Al2AsSb (space group P4/nmm) by PBEsol (remark: without LO-TO splitting) => highest Γ-point phonon frequency 271 cm^-1
V4SeS7 (space group R3m) by rVV10 => near-Fermi-level density of states (DOS, window half-width ≈ 0.4 eV) 0.623 states/eV per atom, near-E_F spin polarization 8.61 %, G_VRH 23.09 GPa, Young's modulus (Voigt–Reuss–Hill average) 58.64 GPa, maximum phonon frequency at Γ (simulation cell) 394.9 cm^-1, maximum local spin moment 0.672 Bohr magnetons
Y2GeSe (space group R-3m) by r2SCAN => near-Fermi-level density of states (DOS, window half-width ≈ 0.4 eV) 0.200 states/eV per atom
Mg2Si2P3As (space group C2) by r2SCAN => direction-averaged hole mass m_h (harmonic mean) 0.343 mₑ
Sc2TaC2 (space group C2/c) by MACE-MPA-0 (machine-learned potential) => E_form -0.7 eV/atom
La2Al2TeSe3 (space group Pm) by TPSSh => computed band gap 0.6 eV
Mg3Cd3HfO8 (space group C2/m) by r2SCAN+D3(BJ) (remark: doubtful) => direction-averaged hole mass m_h (harmonic mean) 0.757 mₑ
Zn4SeS3Cl4 (space group P1) by PBEsol => bulk modulus K 19 GPa
GeAl2ZrO6 (space group P-3m1) by PBEsol => lowest zone-center optical phonon frequency (negative if imaginary) -92.07 cm^-1
ScFClI (space group R3m) by rVV10 => computed band gap 1.4 eV
fluorite-type AuIn2, uniaxial [110] strain of +1.5% by PBEsol+D3 => cell volume per atom 23 Å^3/atom; vs lab value: unstrained AuIn2 (Fm-3m): volume = 22.91 Å³/atom (diffraction)
Sc3InN4 (space group Pmmm) by AM05 => computed band gap 0.6 eV
ScSbNi2O6 (space group R3), (11-20)-plane biaxial strain: -1.5% by r2SCAN (remark: not the ground state; without LO-TO splitting) => highest Γ-point phonon frequency 718 cm^-1; vs lab value: unstrained ScSbNi2O6 (R3): highest zone-centre phonon = 723 cm⁻¹ (polycrystal, unpolarised Raman)
Hg2AsI2 (space group P-1), under 6 GPa pressure by LDA => computed band gap 0.6 eV
LaPdZnGe2 (space group I-4m2), (110)-plane biaxial strain: +2% by PBEsol => near-Fermi-level density of states (DOS, window half-width ≈ 0.2 eV) 0.253 states/eV per atom, energy relative to the unstrained structure 7.771 meV atom⁻¹, mean biaxial stress (tension positive) 3.274 GPa
Ta2Nb2AsN3 (space group Pmm2), (001)-plane biaxial strain: +0.8% by MACE-MPA-0 (machine-learned potential) (remark: doubtful: it relaxed to a cell whose proportions differ from the given one's by over 8%) => cell volume per atom 13 Å^3/atom
Si2GeSn (space group Fmm2), under 3 GPa pressure by PBEsol => cell volume per atom 24 Å^3/atom
LaSc2NC2 (space group P-3m1) by WC => E_form -0.6 eV/atom
Zr3Rh2NiGa3 (space group P-62m) by PET-OMat-S (machine-learned potential) => E_form -0.8 eV/atom
Li2BaBiP (space group I4mm) by PBEsol => E_form -0.7 eV/atom
NaTaAs2 (space group I-42d) by PET-MAD-S 1.6 (machine-learned potential) => cell volume per atom 29 Å^3/atom
Y4Co4SiGe3 (space group I4mm) by LDA (remark: doubtful: it includes the strain energy of another functional's geometry) => E_form -0.8 eV/atom
CaSnSSe (space group Pmm2) by r2SCAN => computed E_g^dir 0.339 eV
SiC3O8 (space group C2) by HSE06 => computed band gap 8.9 eV